According to MACE-MPA-0 (machine-learned potential), InB3N4 (P-43m) (+1.5% biaxial strain in the (001) plane) has a volume of 8.3 Å³/atom.

At the PBEsol level, CdBeSeTe (P3m1, No. 156) shows a volume of 25.0 Å³/atom.

At the PET-MAD-S 1.6 (machine-learned potential) level, rock salt boron phosphide shows a volume of 9.7 Å³/atom. Experiment gives BP (F-43m) a volume of 11.68 Å³/atom (diffraction).

According to Stillinger-Weber (force field), wurtzite ZnS (P63mc) (at 8 GPa) has a volume of 18.6 Å³/atom. Experiment gives ZnS (P63mc) at ambient pressure a volume of 19.81 Å³/atom (diffraction).

At the LDA level, AlB2-type zirconium diboride (P6/mmm, No. 191) (at 2.5 GPa) shows a volume of 9.8 Å³/atom. When ZrB2 (P6/mmm) at ambient pressure is measured, the volume is 10.18 Å³/atom (diffraction).

According to r²SCAN, hcp hafnium (at 1 GPa) has a volume of 22.1 Å³/atom. As measured, Hf (P63/mmc) at ambient pressure has a volume of 22.38 Å³/atom (diffraction).

At the LDA level, zinc-blende CdSe (F-43m) (+1.6% biaxial strain in the (111) plane) shows a volume of 28.2 Å³/atom. When unstrained CdSe (P63mc) is measured, the volume is 28.05 Å³/atom (diffraction).

According to PBE, α-Ti (P63/mmc) has a volume of 17.3 Å³/atom. Measurements on it find a volume of 17.66 Å³/atom (diffraction).